crystal; symmetry; functional; remark; average volume per atom [A^3/atom]; measured
dithallium tritelluride (Tl2Te3); Cc; HSEsol; -; 34.2; volume = 32.91 Å³/atom (diffraction)
Cr2K3P3S12; P21/c; revPBE; it relaxed far from the starting structure; 31.7; volume = 26.15 Å³/atom (diffraction)
AlH3; R-3c; r2SCAN+D4; -; 8.2; AlH3 (Pnnm): volume = 9.52 Å³/atom (293 K, diffraction)
strontium hexaboride (SrB6); Pm-3m; r2SCAN+rVV10; -; 10.5; -
NdPt2; Fd-3m; rev-vdW-DF2; -; 19.4; volume = 18.98 Å³/atom (diffraction)
D022 tantalum trialuminide; I4/mmm; LDA; -; 15.2; volume = 15.75 Å³/atom (293 K, diffraction)
Ga3SmK3B12S12I; P6322; revTPSS; -; 21.2; volume = 21.05 Å³/atom (293 K, diffraction)
BaEu2ZnO5; Pnma; HSEsol; -; 14.0; volume = 14.48 Å³/atom (diffraction)
silver orthoperiodate (Ag5IO6); R-3c; r²SCAN; -; 13.6; volume = 13.63 Å³/atom (diffraction)
lithium (Li); Im-3m; r2SCAN+D4; -; 20.9; volume = 21.63 Å³/atom (293 K, diffraction)
BiCsGeS4; P21/c; r²SCAN; -; 29.7; volume = 28.72 Å³/atom (153 K, diffraction)
cubic strontium fluoride; -; HSE06+D3; -; 15.9; volume = 16.26 Å³/atom (diffraction)
CrSc3O6; R-3; BEEF-vdW; -; 11.7; -
BaLiB9O15; R-3c; LAK; -; 11.5; volume = 11.43 Å³/atom (diffraction)
Sn4Ni3; C2/m; optB86b-vdW; -; 17.9; volume = 17.86 Å³/atom (diffraction)
marcasite-type osmium diphosphide; -; vdW-DF-cx; -; 14.7; volume = 14.45 Å³/atom (120 K, diffraction)